formula, space group, system, method, remark, ω_max(Γ) [cm⁻¹], experiment
indium mononitride, -, "+1.5% equibiaxial strain in (0001), other strain components zero", PBE+D3(BJ), without LO-TO splitting, 525, "InN (F-43m): highest zone-centre phonon 457 cm⁻¹ (film, Raman scattering)"
NbTi2Si2Ge, P2/m, -, PET-MAD-S 1.6 (machine-learned potential), without LO-TO splitting, 374, -
NbTa, Pm-3m, -, PET-OMat-S (machine-learned potential), without LO-TO splitting, 191, -
GeSiO4, Cmmm, (001) in-plane biaxial strain of +1%, GGA-PBEsol, without LO-TO splitting, 852, -
SnGeO4, Cmmm, -0.75% uniaxial strain along [010], GGA-PBE, without LO-TO splitting, 754, -
CoAl3, P4/mmm, -, MACE-MPA-0 (machine-learned potential), without LO-TO splitting, 276, -
rock salt lanthanum monoarsenide, -, "ε_[110] = +1.5%, uniaxial", optB88-vdW, without LO-TO splitting, 133, -
cubic strontium tin oxide, -, -, PET-OMat-S (machine-learned potential), without LO-TO splitting, 654, -
vacancy-ordered double perovskite cesium titanium(IV) chloride, -, -, GGA-PBEsol, without LO-TO splitting, 326, -
aluminium nitride, -, (0001) in-plane biaxial strain of +1.5%, GGA-PBEsol, without LO-TO splitting, 704, "AlN (F-43m): highest zone-centre phonon 646 cm⁻¹ (film, infrared spectroscopic ellipsometry)"
MoSn2, P6222, -, GGA-PBEsol, without LO-TO splitting, 213, -
Pb2SSe, R-3m, "+4.5% biaxial strain in the (0001) plane, other dimensions held", GGA-PBE, without LO-TO splitting, 161, -